Simulation summary

At the DFT (LDA) level, ordered Si0.5Ge0.5 (P63mc) (biaxially strained by -1.5% in the (0001) plane) shows a theoretical minimum direct band gap of 0.605 eV.

In experiments on Nb (Im-3m), the volume is 18.07 Å³/atom (diffraction). At the SevenNet-l3i5 (machine-learned potential) level, hexagonal close-packed Nb shows an average volume per atom of 19 Å3/atom.

At the r2SCAN+rVV10 level, Ni2PdSn (F-43m) (using the Ni2CuSn cell parameters) shows a net magnetic moment μ of 0.0 μB per atom.

Experiment gives AlAsO4 (P3221) a refractive index of 1.596 (trigonal, at 589.6 nm). According to DFT-PBEsol, AlAsO4 (P3221) has a lowest Γ-point phonon frequency excluding acoustic modes (imaginary reported as negative) of 46.98 cm-1, an average high-frequency dielectric constant of 2.750, a long-wavelength index of refraction (isotropic average) of 1.658 and an extraordinary minus ordinary refractive index of 0.016.

According to optB86b-vdW, Mn3Co3GaPb (P4mm) (on the lattice of Mn3Co3GaGe) has a net magnetic moment μ of 1.1 μB per atom.

According to rev-vdW-DF2, Mg2Cd3S4Se (Imm2) has an electron effective mass m* of 0.29 mₑ.

At the BLYP level, Co5PdNi (Cm) (biaxially strained by +2% in the (001) plane) shows a mean density of states in a window of roughly ±0.2 eV centred on E_F of 1.154 states/eV per atom, an electron spin polarization in an energy window around E_F of -74.59 % and a maximum local spin moment of 1.742 μB.

According to MACE-MPA-0 (machine-learned potential), In2GaAlO4 (P-31m) has a formation energy of -1.9 eV atom⁻¹.

At the AM05 level, ordered Ta0.5Nb0.5N (Imm2) (ε_[001] = +3%, uniaxial) shows an average volume per atom of 11 Å3/atom.

At the SevenNet-l3i5 (machine-learned potential) level, RuCo2Ni2Si10 (R-3m) (biaxially strained by -1% in the (0001) plane) shows an average volume per atom of 13 Å3/atom.

According to DFT-r2SCAN, Ag2Sn (R-3m) has a mean density of states in a window of roughly ±0.2 eV centred on E_F of 0.272 states/eV per atom and a mean carrier speed at the Fermi energy of 11.71 10⁵ m/s.

At the DFT-PBE level, Ti4CrFe2Cu (R3m) shows a mean density of states in a window of roughly ±0.2 eV centred on E_F of 0.832 states/eV per atom.